HSEsol run on Ba₂GaSe₄ in P2₁/c, monoclinic finished: unit-cell parameter a = 13.133 Å, cell length b = 6.394 Å, unit cell dimension c = 20.549 Å, angle between the a and c axes = 104.28 °; vs observed: a = 13.239, b = 6.431, c = 20.643 Å (single crystal, single-crystal X-ray diffraction, on the paper's own axes)
PBE+D3 run on half-Heusler HfPtSn finished: unit-cell parameter a = 6.328 Å; vs observed: a = 6.31 Å (diffraction)
revPBE+D3 run on hcp Y in P63/mmc finished: unit-cell parameter a = 3.598 Å, unit cell dimension c = 5.586 Å; vs observed: a = 3.651, c = 5.747 Å (α, hcp, 298 K, X-ray powder diffraction)
rVV10 run on CsLu₇Se₁₁ in Cmce, orthorhombic finished: unit-cell parameter a = 16.004 Å, cell length b = 14.016 Å, unit cell dimension c = 19.708 Å; vs observed: a = 15.849, b = 13.858, c = 19.509 Å (293 K, diffraction, on the paper's own axes)
PBE+D3 run on molybdenum(III) sulfide (Mo₂S₃) in P2₁/m, monoclinic finished: unit-cell parameter a = 6.048 Å, cell length b = 3.163 Å, unit cell dimension c = 8.531 Å, angle between the a and c axes = 102.37 °
MS2 run on Ru2TiGe in Fm-3m finished: unit-cell parameter a = 6.023 Å; vs observed: a = 6.034 Å (polycrystal, 300 K, powder X-ray diffraction)
GGA-PBE run on NbSe3 in P21/m finished: unit-cell parameter a = 10.830 Å, cell length b = 3.508 Å, unit cell dimension c = 16.081 Å, angle between the a and c axes = 111.13 °
r2SCAN0 run on orthorhombic calcium zirconium trioxide in Pnma, orthorhombic finished: unit-cell parameter a = 5.742 Å, cell length b = 7.978 Å, unit cell dimension c = 5.559 Å; vs observed: a = 4.02 Å (perovskite, pseudocubic cell, on the paper's own axes)
r2SCAN+D3 run on kamiokite (Fe₂Mo₃O₈) (remark: D3 may have made this false) finished: unit-cell parameter a = 5.762 Å, unit cell dimension c = 9.858 Å; vs observed: a = 5.78, c = 10.061 Å (hexagonal polar, 275 K, neutron powder diffraction)
GGA-PBEsol run on defect chalcopyrite zinc gallium sulfide finished: unit-cell parameter a = 5.261 Å, unit cell dimension c = 10.334 Å; vs observed: a = 5.274, c = 10.44 Å (defect chalcopyrite, 298 K, structure uncertain)
LAK run on thallium gallium ditelluride (TlGaTe₂) in I4/mcm, tetragonal finished: unit-cell parameter a = 8.897 Å, unit cell dimension c = 7.078 Å; vs observed: a = 8.43, c = 6.858 Å (TlSe type, 298 K, X-ray powder diffraction)
vdW-DF2 run on RbInS₂ in C2/c, monoclinic finished: unit-cell parameter a = 11.466 Å, cell length b = 11.465 Å, unit cell dimension c = 15.959 Å, angle between the a and c axes = 100.38 °; vs observed: a = 11.065, b = 11.064, c = 15.58 Å (single crystal, 153 K, single-crystal X-ray diffraction, on the paper's own axes)
BLYP run on europium diselenide (EuSe₂) in I4/mcm, tetragonal finished: unit-cell parameter a = 6.531 Å, unit cell dimension c = 7.938 Å; vs observed: a = 6.396, c = 7.859 Å (tetragonal, single crystal, 273 K, single-crystal X-ray diffraction)
r2SCAN0 run on Pb₄(BO₃)₂(SO₄) in P2₁/c, monoclinic finished: unit-cell parameter a = 6.983 Å, cell length b = 15.831 Å, unit cell dimension c = 9.525 Å, angle between the a and c axes = 109.65 °
r²SCAN run on zinc tantalate (ZnTa₂O₆) in P4₂/mnm, tetragonal finished: unit-cell parameter a = 4.739 Å, unit cell dimension c = 9.188 Å
LDA run on YbFe₂O₄ in R3̄m, rhombohedral finished: unit-cell parameter a = 3.372 Å, unit cell dimension c = 24.286 Å; vs observed: a = 3.45 Å
r²SCAN run on alpha-BIBO finished: unit-cell parameter a = 7.095 Å, cell length b = 5.064 Å, unit cell dimension c = 6.546 Å, angle between the a and c axes = 105.17 °; vs observed: a = 7.116, b = 4.993, c = 6.508 Å (monoclinic, crystal structure from earlier work, on the paper's own axes)
BEEF-vdW run on orthorhombic europium manganite finished: unit-cell parameter a = 5.482 Å, cell length b = 7.749 Å, unit cell dimension c = 5.468 Å; vs observed: a = 5.866, b = 7.448, c = 5.34 Å (diffraction, on the paper's own axes)
r2SCAN+rVV10 run on neodymium(III) phosphate (NdPO₄) in P2₁/c, monoclinic finished: unit-cell parameter a = 6.394 Å, cell length b = 6.956 Å, unit cell dimension c = 8.133 Å, angle between the a and c axes = 126.40 °; vs observed: b = 6.956 Å (powder X-ray diffraction, on the paper's own axes)
vdW-DF3-opt2 run on Ba₃Gd₂P₄S₁₆ in Pbcn, orthorhombic finished: unit-cell parameter a = 19.021 Å, cell length b = 10.229 Å, unit cell dimension c = 12.612 Å; vs observed: a = 19.127, b = 10.28, c = 12.648 Å (293 K, diffraction, on the paper's own axes)
BEEF-vdW run on bismuth manganese trioxide (BiMnO₃) in C2/c, monoclinic finished: unit-cell parameter a = 9.726 Å, cell length b = 5.632 Å, unit cell dimension c = 9.808 Å, angle between the a and c axes = 108.54 °; vs observed: a = 9.569, b = 5.602, c = 9.879 Å (single crystal, 4.8 K, single-crystal X-ray diffraction, on the paper's own axes)
PBE0 run on spinel cadmium selenochromite finished: unit-cell parameter a = 10.805 Å; vs observed: a = 10.721 Å (spinel)
r²SCAN run on elemental erbium (Er) in P6₃/mmc, hexagonal finished: unit-cell parameter a = 3.553 Å, unit cell dimension c = 5.700 Å; vs observed: a = 3.559, c = 5.595 Å (hexagonal close-packed)
GGA-PBE run on Ba₈Sn₄S₁₅ in Pca2₁, orthorhombic finished: unit-cell parameter a = 29.037 Å, cell length b = 8.688 Å, unit cell dimension c = 25.628 Å
B3LYP run on C15 Laves phase CeIr₂ finished: unit-cell parameter a = 7.761 Å; vs observed: a = 7.571 Å (C15 Cu2Mg type)
optB88-vdW run on zirconium(III) iodide (ZrI₃) in Pmmn, orthorhombic finished: unit-cell parameter a = 6.534 Å, cell length b = 12.675 Å, unit cell dimension c = 7.335 Å; vs observed: a = 6.679, b = 12.594, c = 7.292 Å (293 K, diffraction, on the paper's own axes)
vdW-DF-cx run on TlAsS2 in P21/c finished: unit-cell parameter a = 6.043 Å, cell length b = 11.287 Å, unit cell dimension c = 12.150 Å, angle between the a and c axes = 104.46 °
PBE0 run on gamma-copper monobromide finished: unit-cell parameter a = 5.726 Å; vs observed: a = 5.691 Å (sphalerite, 298 K)
HSE06+D3 run on 1T-iron diiodide (remark: D3 may have made this false) finished: unit-cell parameter a = 4.002 Å, unit cell dimension c = 6.548 Å; vs observed: a = 4.04, c = 6.75 Å (CdI2 type)
vdW-DF2 run on KBaB5O9 in P21/c finished: unit-cell parameter a = 6.801 Å, cell length b = 14.737 Å, unit cell dimension c = 8.554 Å, angle between the a and c axes = 104.84 °
r2SCAN+rVV10 run on CdI2-type magnesium diiodide finished: unit-cell parameter a = 4.154 Å, unit cell dimension c = 6.881 Å; vs observed: a = 4.14 Å (CdI2 type)
r2SCAN+D4 run on InGaO₃ II finished: unit-cell parameter a = 3.313 Å, unit cell dimension c = 12.014 Å; vs observed: a = 3.31, c = 12.039 Å (diffraction)